DFT results

r2SCAN meta-GGA run on Au6ZnIn intermetallic (space group P4/mmm) finished: formation enthalpy = -0.1 eV/atom
r2SCAN+rVV10 run on ordered EuI0.5Br1.5 (space group P6_3mc) finished: formation enthalpy = -2.2 eV/atom
r2SCAN meta-GGA run on HfZrRhZn intermetallic (space group P4mm) finished: formation enthalpy = -0.6 eV/atom
r2SCAN+U run on scandium indium plutonium oxide (Sc2InPuO8) (space group Cmmm) finished: formation enthalpy = -2.8 eV/atom
r2SCAN+U run on Co3Se4O10Cl2 (space group C2/m) finished: formation enthalpy = -1.0 eV/atom
r2SCAN meta-GGA run on CaCuZn intermetallic (space group Pmma) finished: formation enthalpy = -0.2 eV/atom
r2SCAN meta-GGA run on Zr2Fe3Cu intermetallic (space group P6_3/mmc) finished: formation enthalpy = -0.1 eV/atom
r2SCAN meta-GGA run on Hf4SnC2P (space group P-6m2) finished: formation enthalpy = -1.0 eV/atom
r2SCAN meta-GGA run on Zr2IrGa2 (space group P4/mnc) finished: formation enthalpy = -0.8 eV/atom
r2SCAN+rVV10 run on C8H7KO2Se (space group P2_1/c) finished: formation enthalpy = -0.3 eV/atom
r2SCAN meta-GGA run on In2Ti6Si2O(PO4)12 (space group R-3) finished: formation enthalpy = -2.7 eV/atom
r2SCAN+rVV10 run on KAsSeS (space group Cc) finished: formation enthalpy = -0.7 eV/atom
r2SCAN meta-GGA run on Mg2RhH5 (space group P4/nmm) finished: formation enthalpy = -0.4 eV/atom
r2SCAN+rVV10 run on lead cadmium tin bromide (PbCdSnBr6) (space group P4_2nm) finished: formation enthalpy = -0.9 eV/atom
r2SCAN meta-GGA run on Mn6Ge2CN (space group P-4m2) finished: formation enthalpy = -0.3 eV/atom
r2SCAN meta-GGA run on Y10Mg3Ni intermetallic (space group P6_3/mmc) finished: formation enthalpy = -0.1 eV/atom
r2SCAN meta-GGA run on potassium calcium lanthanum hydride (KCaLaH6) (space group P-6) finished: formation enthalpy = -0.6 eV/atom
r2SCAN+rVV10 run on C17H15BrO (space group P-1) finished: formation enthalpy = -0.1 eV/atom
r2SCAN+U run on Li4MnSiO6 (space group C2) finished: formation enthalpy = -2.5 eV/atom
r2SCAN+rVV10 run on calcium silver chloride (CaAg3Cl6) (space group P-1) finished: formation enthalpy = -1.2 eV/atom
r2SCAN meta-GGA run on barium neptunium hafnium oxide (Ba2NpHfO6) (space group C2/m) finished: formation enthalpy = -3.5 eV/atom
r2SCAN meta-GGA run on MnFeZnGa intermetallic (space group I-4m2) finished: formation enthalpy = -0.1 eV/atom
r2SCAN meta-GGA run on calcium oxide (CaO) (space group P6_3/mmc) finished: formation enthalpy = -3.2 eV/atom; vs observed: CaO (Fm-3m): formation enthalpy -635 kJ/mol (298 K, Kubaschewski thermochemical tables)
r2SCAN meta-GGA run on hafnium manganese aluminum carbide (Hf2Mn4Al3C3) (space group C2/c) finished: formation enthalpy = -0.4 eV/atom